Calculated properties

1. In3GaTeSe3 in P3m1, S substituting for Te, 1 in 4: HSE06@PBE calculated widest gap near the Fermi level 0.814 eV, calculated gap between filled and empty levels 0.814 eV
2. In2Ga2Al3P7 in I-4m2, neutral In-on-Ga antisite, 28-atom cell: HSE06@PBE calculated widest gap near the Fermi level 2.229 eV, calculated gap between filled and empty levels 2.229 eV
3. ordered Cs0.75Rb0.25F in Pm-3m, Ag(Rb), substituted fraction x = 1/4: HSEsol calculated widest gap near the Fermi level 5.352 eV, calculated gap between filled and empty levels 5.352 eV
4. BiSbSeTe2 in P-1: PBE0 (remark: doubtful: the run may have ended in a false, metastable or unconverged electronic or spin state) calculated widest gap near the Fermi level 0.518 eV, calculated gap between filled and empty levels 0.518 eV
5. ordered In0.5Al1.5O3 in R3, Al(In)^{0}, supercell of 40 atoms: HSE06@PBE calculated widest gap near the Fermi level 5.411 eV, calculated gap between filled and empty levels 5.411 eV
6. In5AlN6 in P3m1, neutral Al-on-In antisite (site 2 of 5), 36-atom cell: PBEsol0 calculated widest gap near the Fermi level 1.873 eV, calculated gap between filled and empty levels 1.873 eV
7. Cs2NaYF6 in Fm-3m: revPBE calculated widest gap near the Fermi level 6.832 eV, calculated gap between filled and empty levels 6.832 eV
8. BeSO4 in I-4, neutral Be vacancy, 30-atom cell: PBEsol+D3 calculated widest gap near the Fermi level 6.212 eV, calculated gap between filled and empty levels 0.350 eV
9. 2H-SiC in P63mc, neutral C-on-Si antisite, 36-atom cell: MS2 calculated widest gap near the Fermi level 2.598 eV, calculated gap between filled and empty levels 2.598 eV; vs observed: undoped SiC (2H, P63mc): band gap 3.33 eV
10. ordered MoS1.5Se0.5 in P-6m2: HSE06@PBE calculated widest gap near the Fermi level 1.374 eV, calculated gap between filled and empty levels 1.374 eV; vs observed: MoS1.5Se0.5 (alloy, P63/mmc): optical gap 1.79 eV (1 layer, photoluminescence)
11. Sc5In2N7 in R-3m: GGA-PBE calculated widest gap near the Fermi level 0.785 eV, calculated gap between filled and empty levels 0.785 eV
12. MgS in P6_3mc, V(S)^{0} (site 2 of 4), supercell of 48 atoms: revPBE calculated widest gap near the Fermi level 2.226 eV, calculated gap between filled and empty levels 2.226 eV